Simulation summary

P42/mnm ZnF2(110) on F-43m ZnTe(110) by r2SCAN+rVV10 → work of separation 0.286 J/m², shortest distance across 2.14 Å, interface dipole 0.526 eV
Fm-3m BaO(100)/Fm-3m MgO(100) heterointerface by r2SCAN+rVV10 with HSE06 band edges → valence offset (film less substrate) 1.06 eV, conduction offset (film less substrate) -2.41 eV
Ti5Re2B6 (Cmmm), partner: Cu(111) by DFT (r2SCAN) → work of adhesion to Cu(111) by r2SCAN 3.56 J/m²
P-62m TaN(10-10)/R-3c GaF3(10-11), fit 2 by r2SCAN+rVV10 with HSE06 band edges (remark: this method failed a lab check: a barrier's change between two metals on one substrate) → electron barrier 0.434 eV, hole barrier 7.33 eV
tau-Al3B6Co20 by DFT (r2SCAN) → largest atomic moment 1.51 μB, magnetisation 0.96 T, size of the spin polarisation at Fermi level 41 %, lead of parallel spins over the best other order 56 meV per magnetic atom; vs experiment: ordered moment 0.6 μB (for Co, thermomagnetic measurement), saturation moment per atom 0.462 μB (tau (Cr23C6 type), per Co atom, extrapolated to 0 K and infinite field)
CSiTi2 (R-3m, #166) by DFT (r2SCAN) → density 4.33 g/cm³, energy above competing phases 129 meV/atom, cohesive energy 6.18 eV/atom, states at Fermi level 0.44 per eV per atom
Fm-3m Ir(111)/Fm-3m Pt(111) interface by r2SCAN+rVV10 → work of separation 5.09 J/m², shortest distance across 2.73 Å, contact potential -0.275 eV
TaN(110)/ML arsenene by r2SCAN+rVV10 with HSE06 band edges (remark: the sheet didn't stay whole; this method failed a lab check: a barrier's change between two contacts, against spectra) → electron barrier 1.16 eV, hole barrier 0.947 eV
P63/mmc Ti(0001)/I41/a CaWO4(101) by r2SCAN+rVV10 with HSE06 band edges (remark: this method failed a lab check: a barrier's change between two metals on one substrate) → electron barrier 0.422 eV, hole barrier 5.16 eV
C2/m Al2O3(100)/Fd-3m Si(110) interface by r2SCAN+rVV10 → work of separation 0.318 J/m², shortest distance across 2.99 Å, interface dipole 0.188 eV
ErIrRu (Imma, #74) by DFT (r2SCAN) (remark: 4f moments left out) → largest atomic moment 0.21 μB, magnetisation 0.06 T, size of the spin polarisation at Fermi level 7 %
Fm-3m Au(100) on P42/mnm ZnF2(110) by r2SCAN+rVV10 with HSE06 band edges (remark: this method failed a lab check: a barrier's change between two metals on one substrate) → electron barrier 1.33 eV, hole barrier 4.83 eV
(20-21)-oriented zirconium mononitride surface (P63/mmc, #194) by DFT (r2SCAN) → surface energy 2.2 J/m2
Cu(111)/ML WSSe (S side down) by r2SCAN+rVV10 → unrelaxed work of separation 0.805 J/m², spacing 2.43 Å, work function of the contact 5.04 eV, change of vacuum level on adding the sheet -1.28 eV
P-3m1 La2O3(0001)/P63/mmc InSe(0001) interface by r2SCAN+rVV10 → work of separation 0.420 J/m², shortest distance across 3.36 Å, interface dipole 0.0550 eV
Fm-3m TaC(100)/Fm-3m DyH2(111) interface by r2SCAN+rVV10 → work of separation 2.21 J/m², shortest distance across 1.99 Å, contact potential 0.712 eV
graphite/ML PtS2 by r2SCAN+rVV10 → unrelaxed work of separation 0.306 J/m², spacing 3.38 Å, work function of the contact 4.31 eV, change of vacuum level on adding the sheet 0.459 eV
P63/mmc Ti(0001)/4H SiC(0001)A interface, fit 3 by r2SCAN+rVV10 → shortest distance across 2.09 Å, interface dipole -0.944 eV
Fm-3m TiN(100)/P63mc AlN(10-10) interface by r2SCAN+rVV10 (remark: this method failed a lab check: work of separation) → work of separation 1.48 J/m²
Zr5P2Se4 bilayer by r2SCAN+rVV10 → normal stiffness 55.2 GPa/nm, shear stiffness 16.7 GPa/nm, gap between the layers' outermost nuclei 3.01 Å
R-3m Sb2Te2Se(0001)/P-3m1 Ge2Sb2Te5(0001) interface by r2SCAN+rVV10 → work of separation 0.336 J/m², shortest distance across 3.92 Å, interface dipole 0.0485 eV
B12Os2ReTi8V (Pmmm, #47), partner: Cu(111), face: (0 0 1) by DFT (r2SCAN) → work of adhesion to Cu(111) by r2SCAN 3.64 J/m², wetting ratio with Cu(111) by r2SCAN 1.16
P-6m2 NbN(10-10)/Pnma Nb2C(011) interface by r2SCAN+rVV10 → work of separation 2.36 J/m², shortest distance across 2.00 Å, contact potential 1.60 eV
P63/mmc Zr(10-11)/R-3m B6P(10-11) interface by r2SCAN+rVV10 → shortest distance across 2.32 Å, interface dipole -1.08 eV
WSi2(110)/ML WSe2 by r2SCAN+rVV10 with HSE06 band edges (remark: this method failed a lab check: a barrier's change between two contacts, against spectra) → electron barrier 0.636 eV, hole barrier 1.11 eV
Fm-3m KCl(100) on F-43m BeS(100) by r2SCAN+rVV10 with HSE06 band edges → valence offset (film less substrate) -1.04 eV, conduction offset (film less substrate) 1.47 eV
Fm-3m SrS(100)/Pmmm KAuO2(010) interface by r2SCAN+rVV10 → work of separation 0.234 J/m², shortest distance across 3.10 Å, interface dipole 0.548 eV
Fddd RuGa2(001)/F-43m ZnSe(111)A heterointerface by r2SCAN+rVV10 with HSE06 band edges → valence offset (film less substrate) 1.25 eV
O12Sr3Ta4 (Im-3, #204) by DFT (r2SCAN) → volume 13 Å³/atom
P42/nmc ZrO2(001) on Amm2 BaTiO3(100) by r2SCAN+rVV10 with HSE06 band edges → valence offset (film less substrate) -0.896 eV, conduction offset (film less substrate) 1.28 eV
Fm-3m RbBr(100)/Fm-3m CaO(100) heterointerface, fit 2 by r2SCAN+rVV10 with HSE06 band edges → valence offset (film less substrate) -1.51 eV, conduction offset (film less substrate) -1.46 eV
P63/mcm Hf5Ge3(0001) on P63mc AlN(10-10) by r2SCAN+rVV10 → shortest distance across 2.17 Å, interface dipole -0.160 eV